Simulation summary

Compound; Space group; Case; Theory; Remark; Result; measured
Al1 Cr6 Si1; P4/mmm; -; LDA; doubtful; "DOS near E_F (about ±0.2 eV) 0.735 states/eV per atom; near-E_F spin polarization -35.38 %; maximum local spin moment 1.568 Bohr magnetons"; -
pyrite-type silicon dioxide; -; -; PBEsol; -; "polycrystalline Poisson's ratio ν (Hill average) 0.222; polycrystalline P-wave velocity 11.83 km/s; transverse wave speed c_T in a polycrystalline solid 7.074 km/s; Debye temperature derived from elastic moduli 1199 K"; "SiO2 (amorphous, vitreous silica): transverse speed of sound 3750 m/s, or 3.75 km/s (ultrasonics); SiO2 (amorphous, vitreous): Poisson's ratio 0.17 (298 K); SiO2 (quartz, P3121): longitudinal speed of sound 6.05 km/s (isotropic average), Debye temperature 586 K (single crystal)"
quaternary Heusler CrFeCoGe; F-43m; -; HISS; -; magnetization M 1.70 Bohr magnetons per atom; saturation moment per atom 0.75 μB (polycrystal, 5 K, M(H) in a PPMS)
C5 Mo1 Si2 Ta2; P3m1; ordered P3m1 structure with 36% unlike-atom pairs; r2SCAN; -; mean atomic volume 12.4 Å^3/atom; -
potassium metaarsenate; Immm; -; PBEsol; -; mean atomic volume 18.5 Å^3/atom; KAsO3 (P21/c): volume 17.39 Å³/atom (300 K, diffraction)
rock-salt cadmium telluride; -; -; optB88-vdW; -; "DOS near E_F (about ±0.2 eV) 0.508 states/eV per atom; Fermi-surface average of v_F 5.581 10⁵ m/s"; -
Al1 As1 In2 N2; Cm; -; revTPSS; -; DOS near E_F (about ±0.2 eV) 0.145 states/eV per atom; -
Nb1 S8 W2; P-3m1; -; r²SCAN+D3(BJ); -; mean atomic volume 24.2 Å^3/atom; -
Sr2In2Se5; Ima2; -; r²SCAN+rVV10; doubtful: it includes the strain energy of another functional's geometry; formation energy from the elements -1.37 eV atom⁻¹; -
MgSiO3 post-perovskite; Cmcm; -1.2% uniaxial strain along [100]; HSE06; -; "d_max from Si to its first coordination shell 1.791 Å; average transverse strain 0.129 %"; -
chalcopyrite magnesium germanium phosphide; -; under biaxial strain of +3% in the (001) plane, other dimensions fixed; HSE06; -; "threshold energy for strong absorption (10 per micrometer) 2.841 eV; 589 nm reflectivity 26.95 %; real part of the complex refractive index at 589 nm 3.159; extinction coefficient at 589 nm 0.002; real part of the complex refractive index at 193 nm 2.027; extinction coefficient at 193 nm 2.514"; -
Ba1 Ge1 Pd3; Imma; -; HSE06; -; calculated bandgap 0.00 eV; -
O1 Pb1 Ti3; Pm-3m; -; TM; -; formation energy from the elements -1.08 eV atom⁻¹; -
MnSnCl6; P312; on the lattice of MgSnCl6; N12-SX; -; calculated bandgap 1.88 eV; -
Sc3Rh2Pt; P4/mmm; -; HISS; doubtful: the k-mesh, or the interpolation on it, may be too coarse; mean atomic volume 16.8 Å^3/atom; -
Mg1 Ni4 Sn3 Y2; P-4m2; using the MgY2Ni4Ge3 cell parameters; PBEsol; -; DOS near E_F (about ±0.2 eV) 0.593 states/eV per atom; -
ordered SnS1.5Se0.5; C2/m; under biaxial strain of +2% in the (001) plane; rev-vdW-DF2; -; "orientationally averaged effective hole mass (harmonic average) 0.887 mₑ; strain energy 4.250 meV per atom; direction-averaged in-plane stress σ_ip (positive for tension) 1.405 GPa"; -
Cd1 Pb2 S3; I4/mmm; -; r2SCAN; -; formation energy from the elements -0.68 eV atom⁻¹; -
C40H60N2O6; P-1; at 2 GPa; PET-OMAD-S+D3(BJ) (machine-learned potential); -; mean atomic volume 6.9 Å^3/atom; C40H60N2O6 (P-1) at ambient pressure: volume 8.25 Å³/atom (120 K, diffraction)
Au3 Ga6 Pd1; P3m1; at 4 GPa; LDA; -; DOS near E_F (about ±0.2 eV) 0.303 states/eV per atom; -
CSe2; P42/mnm; -; rVV10; doubtful; electron effective mass 0.82 mₑ; -
Ta2Ni7; C2/m; -; MGGAC; -; "589 nm reflectivity 59.83 %; real part of the complex refractive index at 589 nm 3.317; extinction coefficient at 589 nm 3.793; real part of the complex refractive index at 193 nm 0.980; extinction coefficient at 193 nm 2.246"; -
Cl4 H2 Pb2; P2_1/c; -; rMS-RPBEl; doubtful: it includes the strain energy of another functional's geometry; formation energy from the elements -0.40 eV atom⁻¹; -
C5H6N2O4; P-1; -; r²SCAN+D3(BJ); -; mean atomic volume 9.2 Å^3/atom; volume 9.88 Å³/atom (293 K, diffraction)
Cr1 Sn2; P6_222; under biaxial strain of +1.5% in the (0001) plane; optB88-vdW; -; "DOS near E_F (about ±0.2 eV) 0.718 states/eV per atom; near-E_F spin polarization 7.28 %; maximum local spin moment 2.709 Bohr magnetons"; -
Ga7P2Bi2Sb3; R3m; at 8 GPa; optPBE-vdW; -; mean atomic volume 25.1 Å^3/atom; -
Ba1 Eu1 Ir1 Zn6; P3m1; -; r2SCAN; -; frequency of the lowest Γ-point optical mode (negative values denote imaginary frequencies) 47.61 1/cm; -
CuSnCl3; Pm; -; WC; -; calculated bandgap 1.91 eV; -
Al2 Pd5 Y1; I4/mmm; -; BEEF-vdW; -; mean atomic volume 16.4 Å^3/atom; -
C11H7N; P2_1; under biaxial strain of +1.5% in the (001) plane; r²SCAN50; -; calculated bandgap 5.72 eV; -
As2 Hg1; Pna2_1; -; r2SCAN; -; formation energy from the elements 0.03 eV atom⁻¹; -
Al3 Co1 Ni3 Pt1; P4mm; -; LDA; -; DOS near E_F (about ±0.2 eV) 0.613 states/eV per atom; -